Simulation summary

We ran TM on Ga₂LaSrZn₂ (P3̄m1) (remark: doubtful: it includes the strain energy of another functional's geometry) and found that its heat of formation is -0.5 eV atom⁻¹. When KO₃Ta (Cmmm) is calculated with HSE06 hybrid DFT, the heat of formation is -2.7 eV atom⁻¹. In the lab, KO3Ta (perovskite, Pm-3m) shows a formation enthalpy of -1408 kJ/mol (powder, calorimetry). We ran r2SCAN meta-GGA on CdMg₂O₃ (P4₂/mmc) (remark: without LO-TO splitting) and found that its top zone-centre optical mode is 688 1/cm. When V2AlZn5 (C222) is calculated with r2SCAN meta-GGA, the mean atomic volume is 15 A^3/atom. When B₂VW₂ (P4/mbm) is calculated with PET-OMAD-S (machine-learned potential), the Voigt–Reuss–Hill shear modulus is 189.2 GPa, the VRH-averaged elastic modulus E is 467.9 GPa, the C11 is 533.9 GPa, the C12 is 162.4 GPa, the C13 is 190.0 GPa and the C33 is 507.7 GPa. When InGa3Te3S (P3m1) (at 1 GPa) is calculated with MACE-MPA-0+D3(BJ) (machine-learned potential), the mean atomic volume is 28 A^3/atom. We ran HSE06 hybrid DFT on CuRhW₂ (Pmm2) and found that its mean atomic volume is 14 A^3/atom. When CdGeIn₂Sb₄ (I4̄2m) is calculated with r2SCAN meta-GGA, the bulk modulus K is 45 GPa.